LC-ωPBE run on Ca2LaNbO6 (R3), S substituting for O (next to 2 Ca, 1 La and 1 Nb), 1 in 18 finished: calculated maximum gap around the Fermi energy = 9.511 eV, calculated gap between the highest occupied and lowest unoccupied levels = 9.511 eV
TM run on chalcopyrite AgAlTe₂, point defect Fe_Al, 25% Fe (remark: doubtful) finished: calculated maximum gap around the Fermi energy = 0.402 eV [lab value: undoped AgAlTe2 (I-42d): band gap 2.27 eV (300 K, room-temperature measurement quoted from Tell et al.)]
HSE06+D3(BJ) run on KSnFBr2 (P21/m) finished: calculated maximum gap around the Fermi energy = 3.686 eV, calculated gap between the highest occupied and lowest unoccupied levels = 3.686 eV
HISS run on monoclinic Mg₂CdZnSe₄ (Cm), neutral point defect v_Se (next to 1 Cd, 2 Mg and 1 Zn), 32-atom cell finished: calculated maximum gap around the Fermi energy = 2.128 eV, calculated gap between the highest occupied and lowest unoccupied levels = 2.128 eV
HSE run on trigonal Na₂TiF₆ (P3̄1m), point defect S_F, 1 in 18 finished: calculated maximum gap around the Fermi energy = 2.201 eV, calculated gap between the highest occupied and lowest unoccupied levels = 2.201 eV, total magnetization of the cell = 1 μ_B, maximum site-projected spin moment = 0.665 μ_B
DD-r2SCANH run on rhombohedral Al₇P₅As₂ (R3m) finished: calculated maximum gap around the Fermi energy = 2.198 eV, calculated gap between the highest occupied and lowest unoccupied levels = 2.198 eV
LDA run on orthorhombic KNa₄I₅ (Immm) finished: calculated maximum gap around the Fermi energy = 3.541 eV, calculated gap between the highest occupied and lowest unoccupied levels = 3.541 eV
HSE run on orthorhombic CdAs₂ (Pna2₁), neutral point defect v_Cd, 24-atom cell finished: calculated maximum gap around the Fermi energy = 1.324 eV, calculated gap between the highest occupied and lowest unoccupied levels = 0.000 eV [lab value: undoped CdAs2 (I4122): band gap 1.0 eV (298 K)]